First-principles data

At the DFT-LDA level, hexagonal La2O3 in P-3m1 shows a volume of 15.5 Å³ per atom. In experiments on La2O3 (Ia-3), the volume is 18.62 Å³/atom (diffraction).
According to revTPSS, MgO in Fm-3m has a bulk modulus of 158 GPa. Measurements on it find a bulk modulus of 162.2 GPa (298 K, isothermal).
At the r²SCANh level, NaCl-type CaTe shows an elastic constant C33 of 90.8 GPa, an elastic constant C44 of 21.1 GPa and an elastic constant C66 of 21.1 GPa.
According to optB88-vdW, Tl2CdSnSe4 in I-42m has a lattice constant a of 8.135 Å and a lattice constant c of 6.972 Å. As measured, it has a = 8.049, c = 6.857 Å (polycrystal, powder X-ray diffraction).
At the DFT (PBE) level, farringtonite Mg3(PO4)2 shows a formation energy of -2.62 eV per atom. Experimentally, it has a formation enthalpy of -3780.7 kJ/mol (farringtonite, 298 K).
According to PET-OMat (a learned potential that was trained on PBE), at its own relaxed structure and not DFT's, Hf5Sn3 in P6_3/mcm has a formation energy of -0.37 eV per atom.
At the vdW-DF3-opt2 level, Tl2O in R-3m shows a volume of 23.3 Å³ per atom. As measured, it has a volume of 22.51 Å³/atom (diffraction).
According to revPBE, Cu2Sb in P4/nmm has a formation energy of 0.03 eV per atom. In the lab, it shows a formation enthalpy of -12 kJ/mol (thermochemical compilation).
According to DFT (PBEsol), delta-MoN in P6_3mc has a lattice constant a of 5.682 Å and a lattice constant c of 5.621 Å. As measured, it has a = 5.725, c = 5.608 Å (hexagonal, superstructure cell with doubled axes).
According to HISS, rutile MnF2 in P42/mnm (on the r2SCAN+U structure) has a computed band gap of 5.94 eV. In experiments on MnF2 (P42/mnm), the band gap is 9.0 eV (rutile).
At the AM05 level, C54-TiSi2 shows a lattice constant a of 4.745 Å, a lattice constant b of 8.138 Å and a lattice constant c of 8.505 Å. In experiments on it, a = 4.8, b = 8.268, c = 8.552 Å (diffraction, on the paper's own axes).
At the r2SCAN meta-GGA level, monoclinic TaNi3 shows a spin moment of Ni of 0.00 μB.
At the PBE+U level, V6O13 in C2/m shows an isotropic shear modulus of 64.4 GPa, an isotropic Young's modulus of 169 GPa, an isotropic Poisson's ratio of 0.314, an elastic constant C11 of 269 GPa, an elastic constant C12 of 125 GPa and an elastic constant C13 of 83.2 GPa.
At the PBE+D3 level, cubic diamond (C) shows an elastic constant C33 of 1068 GPa, an elastic constant C44 of 574 GPa and an elastic constant C66 of 574 GPa. When it is measured, the C44 is 576 GPa (diamond, 300 K).
At the BEEF-vdW level, α-TeO2 in P4_12_12 shows a volume of 16.2 Å³ per atom. In experiments on it, the volume is 14.70 Å³/atom (diffraction).
According to optB88-vdW, NiCO3 in R-3c has a volume of 9.0 Å³ per atom. Experimentally, it has a volume of 8.98 Å³/atom (diffraction).
At the PBE+D3 level, NbIr in P4/mmm shows a formation energy of -0.54 eV per atom.
According to HSE06 hybrid DFT, Tl2Hg3S4 in C2/c has a volume of 28.8 Å³ per atom. When it is measured, the volume is 25.07 Å³/atom (293 K, diffraction).
At the HSE06 hybrid DFT level, CaFe2O4-type SrIn2O4 shows a computed least direct gap of 3.58 eV. Experiment gives it a band gap of 3.6 eV (tunnel structure).
According to BLYP, chiral clathrate Ba6Ge25 has a lattice constant a of 15.243 Å. When Ba6Ge25 (P4132) is measured, a = 14.563 Å (298 K, XRD).
According to BLYP, CsMnBr3 in P6_3/mmc has a lattice constant a of 8.078 Å and a lattice constant c of 6.719 Å. Experimentally, it has a = 7.609 Å (CsNiCl3 type).
At the r²SCAN-L level, B2 RhAl in Pm-3m shows a lattice constant a of 2.989 Å. In experiments on RhAl (Pm-3m), a = 2.981 Å (B2).
According to r2SCAN meta-GGA, Na2MnGe2Se6 in I4/mcm has a cohesive energy of 3.33 eV per atom.
According to HSE06 hybrid DFT, rock-salt EuS (remark: of the electrons alone, at long wavelengths) has a refractive index of 2.44 and a birefringence of 0.000. In the lab, it shows a refractive index of 2.42 (cubic, at 4f-5d absorption edge).
According to vdW-DF3-opt2, β-SiC has a formation energy of -0.27 eV per atom. Experiment gives SiC (F-43m) a formation enthalpy of -73.19 kJ/mol (298.15 K).
At the OFR2 level, orthorhombic PdSe2 in Pbca shows a volume of 21.8 Å³ per atom. Experiment gives it a volume of 21.20 Å³/atom (diffraction).
At the PBE0 level, orthorhombic CrAs shows a spin moment of Cr of 3.08 μB and a spin moment of As of 0.00 μB. As measured, it has an ordered moment of 1.7 μB (MnP type, for Cr, double-helical magnetic order).
According to OFR2, Rh has an elastic constant C33 of 461 GPa, an elastic constant C44 of 202 GPa and an elastic constant C66 of 202 GPa. In the lab, it shows a C44 of 184 GPa (fcc, 300 K).
According to DFT-LDA, CeRu4Sb12 in Im-3 has a net magnetic moment of 0.00 μB per atom.
At the r²SCAN0 level, molybdite (MoO3) (after r2SCAN+rVV10 structural relaxation) shows a computed least direct gap of 5.25 eV. In experiments on MoO3 (orthorhombic alpha-MoO3, Pnma), the smallest direct gap is 3.2 eV (nanostructure, diffuse reflectance spectroscopy).
At the G0W0 from r²SCAN level, Fe2B2O5 in P-1 (on the r2SCAN+U structure) shows a computed band gap of 2.90 eV. Measurements on it find a band gap of 3.6 eV (absorption edge from diffuse reflectance).
At the vdW-DF-cx level, C15 CaAl2 in Fd-3m shows a formation energy of -0.36 eV per atom. When it is measured, the formation enthalpy is -100 kJ/mol.